Stillinger-Weber (force field) run on MoS₃SeW, two-dimensional crystal, -2% uniaxial strain in its plane, at right angles to a shortest lattice vector (remark: without LO-TO splitting) finished: highest optical phonon frequency at Γ = 490 cm-1
PET-OMat-S (machine-learned potential) run on Ge₆Ir₇Zr₄ (Im3̄m, No. 229) (remark: without LO-TO splitting) finished: highest optical phonon frequency at Γ = 257 cm-1
DFT (PBEsol) run on AlB2-type B₂Ta (remark: without LO-TO splitting) finished: highest optical phonon frequency at Γ = 825 cm-1
EAM (force field) run on Co₁₀CuPd (Cm, No. 8) (remark: without LO-TO splitting) finished: highest optical phonon frequency at Γ = 307 cm-1
GFN1-xTB (tight binding) run on Pb₅STe₄ (R3̄m, No. 166) (remark: without LO-TO splitting) finished: highest optical phonon frequency at Γ = 256 cm-1
PET-OMat-S (machine-learned potential) run on CuInSnSe4 (Imma) (remark: without LO-TO splitting) finished: highest optical phonon frequency at Γ = 206 cm-1
MACE-MPA-0 (machine-learned potential) run on Ni5Mn3 (I4/mmm) (remark: without LO-TO splitting) finished: highest optical phonon frequency at Γ = 251 cm-1
PET-MAD-S 1.6 (machine-learned potential) run on MgN₂Ti (I4₁/amd, No. 141) (remark: without LO-TO splitting) finished: highest optical phonon frequency at Γ = 587 cm-1
DFT (PBEsol) run on FeMn₄Pd₄Pt (P4mm, No. 99) (remark: not the ground state; without LO-TO splitting) finished: highest optical phonon frequency at Γ = 284 cm-1
HSE06 hybrid DFT run on Ni₂RhW (P4/mmm, No. 123) (remark: without LO-TO splitting) finished: highest optical phonon frequency at Γ = 239 cm-1
PET-MAD-S 1.6 (machine-learned potential) run on Cu₆TaTi₂ (P6/mmm, No. 191) (remark: without LO-TO splitting) finished: highest optical phonon frequency at Γ = 275 cm-1
r2SCAN meta-GGA run on AlAu₈Zn₂ (C2/m, No. 12) (remark: without LO-TO splitting) finished: highest optical phonon frequency at Γ = 273 cm-1
MACE-MPA-0 (machine-learned potential) run on Ce2TiO6 (P-3m1) (remark: without LO-TO splitting) finished: highest optical phonon frequency at Γ = 556 cm-1
SevenNet-0 (machine-learned potential) run on MgTiO3 (I4/m) (remark: without LO-TO splitting) finished: highest optical phonon frequency at Γ = 830 cm-1 [expt.: MgTiO3 (R-3): highest zone-centre phonon = 714 cm⁻¹ (powder, 293 K, Raman spectroscopy)]
MACE-MPA-0 (machine-learned potential) run on Zr2MnIr2NiAl2 (Fmm2) (remark: without LO-TO splitting) finished: highest optical phonon frequency at Γ = 310 cm-1
PET-OMat-S (machine-learned potential) run on CuNb₈Ni₃Pt₁₂ (R3̄m, No. 166) (remark: without LO-TO splitting) finished: highest optical phonon frequency at Γ = 336 cm-1
SevenNet-l3i5 (machine-learned potential) run on C₃LuY₃ (Cc, No. 9) (remark: without LO-TO splitting) finished: highest optical phonon frequency at Γ = 508 cm-1
DFT (PBEsol) run on Al₅AuMoNb (Pmm2, No. 25) (remark: without LO-TO splitting) finished: highest optical phonon frequency at Γ = 376 cm-1
MACE-MPA-0 (machine-learned potential) run on N₆TaW₄Zr (P6̄m2, No. 187) (remark: without LO-TO splitting) finished: highest optical phonon frequency at Γ = 553 cm-1
MACE-MPA-0 (machine-learned potential) run on CuMn₂Pd₅ (I4/mmm, No. 139) (remark: without LO-TO splitting) finished: highest optical phonon frequency at Γ = 224 cm-1
PET-MAD-S 1.6 (machine-learned potential) run on C₃NV₆ (R3, No. 146) (remark: without LO-TO splitting) finished: highest optical phonon frequency at Γ = 698 cm-1
SevenNet-0 (machine-learned potential) run on Al8N2AsP3Sb2 (C2) (remark: without LO-TO splitting) finished: highest optical phonon frequency at Γ = 410 cm-1
PET-OMat-S (machine-learned potential) run on ReV₄ (I4/m, No. 87) (remark: without LO-TO splitting) finished: highest optical phonon frequency at Γ = 297 cm-1
DFT (PBEsol) run on γ-brass Cu₉In₄, at 10 GPa (remark: without LO-TO splitting) finished: highest optical phonon frequency at Γ = 269 cm-1
rVV10 run on C₂F₆Hg₂O₆S₂ (P1̄, No. 2), at 3 GPa (remark: without LO-TO splitting) finished: highest optical phonon frequency at Γ = 1175 cm-1
PBEsol+D3(BJ) run on BrH₂La (R3̄m, No. 166) (remark: without LO-TO splitting) finished: highest optical phonon frequency at Γ = 1149 cm-1
DFT-LDA run on MnCo3Fe2Ni2 (P-4m2) (remark: not the ground state; doubtful; without LO-TO splitting) finished: highest optical phonon frequency at Γ = 281 cm-1
DFT (PBEsol) run on Ba₂IKO₆ (R3̄, No. 148) (remark: without LO-TO splitting) finished: highest optical phonon frequency at Γ = 694 cm-1
DFT (PBEsol) run on C₅Si₄Ta (P3m1, No. 156) (remark: without LO-TO splitting) finished: highest optical phonon frequency at Γ = 854 cm-1
PET-OMat-S (machine-learned potential) run on Co₂Fe₂Mn₃ (Fmmm, No. 69) (remark: without LO-TO splitting) finished: highest optical phonon frequency at Γ = 292 cm-1
DFT (PBEsol) run on B₄CrFe (P6/mmm, No. 191) (remark: without LO-TO splitting) finished: highest optical phonon frequency at Γ = 917 cm-1
DFT (PBEsol) run on Ag2AlGaSe4 (I-4) (remark: without LO-TO splitting) finished: highest optical phonon frequency at Γ = 342 cm-1